HSE06 hybrid DFT predicts that CdZn6Se7 (R3m) has a theoretical smallest direct gap of 2.027 eV. mBEEF gives trigonal BaAg₂Te₂ (P3̄m1) a formation energy of -0.92 eV per atom. DFT-LDA gives hexagonal La₂Ni₂I (P6̄m2) a density of states within about 0.2 eV of the Fermi level of 0.972 states/eV per atom. MACE-MPA-0 (machine-learned potential) predicts that rhombohedral Sn₅SSe₂Te₂ (R3m) (fixed Pb₅SSe₂Te₂ cell) has a lowest optical phonon at the zone centre (negative if imaginary) of 15.67 cm⁻¹. MACE-MPA-0 (machine-learned potential) gives rhombohedral In₃Ga₅P₂As₆ (R3m) (2 GPa) (remark: without LO-TO splitting) a highest zone-center phonon of 353 cm⁻¹. PET-OMat-S (machine-learned potential) gives tetragonal FePb₂ (I4/mcm) (remark: without LO-TO splitting) a highest zone-center phonon of 135 cm⁻¹. r2SCAN+SOC gives tetragonal MoSi₂ (P4/mmm) a formation energy of 0.24 eV per atom. In experiments on MoSi2 (tetragonal, I4/mmm), the formation enthalpy is -131.8 kJ/mol (298 K). revTPSS gives rhombohedral Ta₂V₃Nb (R3̄m) a formation energy of -0.02 eV per atom. HISS+SOC predicts that tetragonal MgTa₂Ti (P4/mmm) has a lowest optical phonon at the zone centre (negative if imaginary) of 78.40 cm⁻¹. LAK predicts that ZrTa2N (P4/nmm) has a density of states within about 0.2 eV of the Fermi level of 0.576 states/eV per atom. r2SCAN meta-GGA gives PtCu3 (Pm-3m) (+1.2% biaxial strain in the (001) plane) a density of 12.73 g/cm³, a mean distance to the nearest neighbour of 2.598 Å, a shortest distance from Pt to its first shell of neighbours of 2.598 Å, a longest distance from Pt to its first shell of neighbours of 2.636 Å and a strain normal to the (001) plane of -1.725 %. MACE-MPA-0 (machine-learned potential) predicts that wurtzite-stannite MgCu₂SiSe₄ (-1.2% uniaxial strain parallel to [010]) has a volume of 22.5 Å³ per atom. Experiment gives unstrained MgCu2SiSe4 (Pmn21) a volume of 21.98 Å³/atom (293 K, diffraction). DFT (PBEsol) gives tetragonal CdHg₄SSe₄ (I4̄m2) a lowest optical phonon at the zone centre (negative if imaginary) of 19.55 cm⁻¹. DFT (PBEsol) predicts that tetragonal BeSiP₂ (I4̄2d) has a formation energy of -0.38 eV per atom. DFT (PBEsol) predicts that monoclinic SrCaS₄ (P2/c) has a lowest optical phonon at the zone centre (negative if imaginary) of 44.29 cm⁻¹, a mean electronic relative permittivity of 6.165 and a long-wavelength refractive index (mean over directions) of 2.483. r2SCAN+SOC predicts that TaV2W3 (Amm2) has a theoretical band gap of 0.00 eV. r2SCAN meta-GGA gives rhombohedral In₄AlAs₄Sb (R3m) a volume of 28.6 Å³ per atom. EAM (force field) gives tetragonal PtAu₄ (I4/m) (+1.5% (100) biaxial strain, out-of-plane dimension fixed) an energy relative to the unstrained cell of 9.068 meV/atom and a mean in-plane stress, positive in tension of 5.036 GPa. r2SCAN meta-GGA gives orthorhombic Pb₂SnSSe₂ (Imm2) a theoretical band gap of 0.21 eV. rVV10 gives trigonal Hf₂TiSe₆ (P3̄m1) a volume of 24.7 Å³ per atom. SOGGA gives tetragonal MgTi₂Cu₃ (P4/mmm) a density of states within about 0.2 eV of the Fermi level of 0.824 states/eV per atom, a spin polarisation near the Fermi level of 0.28 % and a largest spin moment on one atom of 0.403 μB. BEEF-vdW gives orthorhombic YZrCu₂ (Amm2) (remark: doubtful: it includes the strain energy of another functional's geometry) a formation energy of -0.12 eV per atom. MACE-MPA-0+D3(BJ) (machine-learned potential) gives trigonal SrCa₂S₃ (P3̄m1) a formation energy of -2.32 eV per atom. r2SCAN meta-GGA predicts that tetragonal La₂W₄SiGe₃C₂ (I4mm) has a density of states within about 0.4 eV of the Fermi level of 0.404 states/eV per atom. DFT (PBEsol) predicts that rhombohedral SrBi₂Ga₂O₇ (R32) (fixed SrBi₂Al₂O₇ cell) has a theoretical smallest direct gap of 3.136 eV. HSE06 hybrid DFT gives cubic CaCu₄In (F4̄3m) (under uniaxial strain of +1.5% in the [001] direction, other dimensions fixed) a lowest optical phonon at the zone centre (negative if imaginary) of 94.85 cm⁻¹. r2SCAN meta-GGA predicts that tetragonal Nb₂Ni₃RhAl₆ (I4mm) (10 GPa) (remark: without LO-TO splitting) has a highest zone-center phonon of 401 cm⁻¹. GAM gives MgHg3Se2Te2 (Cmm2) a formation energy of -0.18 eV per atom. r2SCAN+D3(BJ) predicts that MgScB4 (Pmma) (2 + 2 superlattice) has a density of states within about 0.4 eV of the Fermi level of 0.162 states/eV per atom. MS-B86bl gives orthorhombic Y₃GaSe₂ (Immm) (remark: doubtful: it includes the strain energy of another functional's geometry) a formation energy of -1.48 eV per atom. MACE-MPA-0 (machine-learned potential) gives monoclinic Sc₆Tl₂InS₃ (C2/m) a volume of 21.2 Å³ per atom. r2SCAN+D3(BJ) gives monoclinic HfTe₃ (P2₁/m) a density of states within about 0.4 eV of the Fermi level of 0.294 states/eV per atom.